Computed values

Pd11Ag24Po (Cm, no. 8); r2SCAN; bulk modulus K 119 GPa
KSrAuTe (P4/mmm, no. 123); r2SCAN+rVV10; shear elastic modulus 13 GPa; tensile modulus 35 GPa
NaSiTe2 (P2_1, no. 4); r2SCAN+rVV10; calculated band gap 1.76 eV
Ag2S (silver(I) sulfide) (P2_12_12_1, no. 19); r2SCAN; V/N 19.9 Å^3/atom; vs observed: Ag2S (P21/c): volume = 18.93 Å³/atom (diffraction)
Cd3ZnO4 (R-3m); r2SCAN+rVV10; density ρ 8.05 g/cm³; energy relative to competing phases 50 meV per atom; cohesive energy of the solid 3.48 eV atom⁻¹
Zn2Sn2Sb3As (C2), (20-1) surface; r2SCAN+rVV10; surface energy 0.72 J m-2
ScNiAl (P-62m, no. 189), (11-20) slab, treated as non-magnetic; r2SCAN; surface energy 1.75 J m-2
NbCl5 (niobium(V) chloride) (C2/m, no. 12); r2SCAN+rVV10; shear elastic modulus 8 GPa; tensile modulus 20 GPa
LiSrCaMg2AlN4 (P2_1/m, no. 11); r2SCAN; magnetic moment 0.00 μ_B/atom
Mo2CS2 (Cmcm, no. 63), (010) slab; r2SCAN; surface energy 0.07 J m-2
YB2C2 (Pbam); r2SCAN; density ρ 4.25 g/cm³; cohesive energy of the solid 6.85 eV atom⁻¹; total DOS at the Fermi energy 0.192 per eV per atom
Bi2CdZnO4Cl2 (Pm, no. 6); r2SCAN+D4; energy relative to competing phases 51 meV per atom
Zn(IO3)2 (zinc iodate) (Pa-3, no. 205); r2SCAN; magnetic moment 0.00 μ_B/atom
Pb2Y4N3 (P-3m1, no. 164); r2SCAN (remark: the magnetic order is undecided); magnetic moment 0.08 μ_B/atom
HfSn3O8 (Pmma, no. 51); r2SCAN; E_f -2.34 eV atom⁻¹
Zn7HfPO4N5 (Cc, no. 9); r2SCAN; bulk modulus K 144 GPa